Calculated properties

Within PBE, Ho2Ni3Si5 [Ibam] is found to have a volume of 14.9 Å³ per atom.
Within PBEsol, Mg2CdZn3Se6 [P3m1] (-0.5% biaxial strain in the (11-20) plane) is found to have a volume of 24.4 Å³ per atom.
Within r2SCAN, LiScO2 [P41212] is found to have a volume of 12.9 Å³ per atom.
Experiment gives ScAlO3 (Pnma) at ambient pressure a volume of 9.30 Å³/atom (293 K, diffraction). ScAlO3 [C2/c] (at 4 GPa) was studied in PBE, where its volume equals 9.5 Å³ per atom.
trigonal Co2Ni2CuPd [P3m1] (+1% strain applied along the [0001] axis) was studied in MACE-MPA-0 (machine-learned potential), where its volume equals 12.1 Å³ per atom.
As measured, KBSi2O6 (P212121) at ambient pressure has a volume of 12.23 Å³/atom (diffraction). orthorhombic KBSi2O6 [P212121] (at p = 4.5 GPa) was studied in PBEsol, where its volume equals 11.5 Å³ per atom.
Ga4C [P-43m] was studied in LDA, where its volume equals 15.1 Å³ per atom.
Within PBE, AuAlAsCl [R3m] is found to have a volume of 25.9 Å³ per atom.